First-principles data

crystal  symmetry  case  experiment  method  result
Rh2ZnAl  #225  uniaxial strain ∥ [001]: +1%  -  PBEsol  minimum optical phonon frequency ω_min at the Γ point (imaginary modes negative) 192.9 cm^-1
InY4Zn2Al  #166  -  -  r2SCAN  density ρ 5.451 g/cm^3; average nearest-neighbour interatomic distance 3.082 angstrom; lattice parameter a 5.132 angstrom; unit-cell parameter c 25.17 angstrom; average of the 14 shortest interatomic distances from the In site 3.376 angstrom
Ru4NiPd3P4  #215  -  -  SevenNet-0 (machine-learned potential)  formation enthalpy -0.46 eV/atom
CsK3AuCl3  Pm-3m  -  -  r2SCAN  calculated minimum vertical band gap 4.332 eV
Hf2Cl4IBr3  #1  -  -  rVV10  incompressibility 15 GPa
ditungsten boride (W2B)  #140  -1.5% (110) biaxial strain  unstrained W2B (I4/mcm): band gap = 0 eV (a metal, no gap)  AM05  calculated band gap Eg 0.00 eV
Fe2AlB2  #65  -  ordered moment = 1.19 μB (powder, for Fe, 2 K, saturation magnetization per Fe atom)  r²SCAN+rVV10  average DOS within approximately ±0.2 eV of the Fermi level 0.141 states/eV per atom; spin polarisation near the Fermi level 64.68 %; maximum site-projected spin moment 1.602 μB
Pb2Sn2S3Se  #166  uniaxial strain ∥ [0001]: -4.5%  -  LDA  E_strained − E_unstrained 8.379 meV per atom; σ_uniaxial (tensile > 0) -2.242 GPa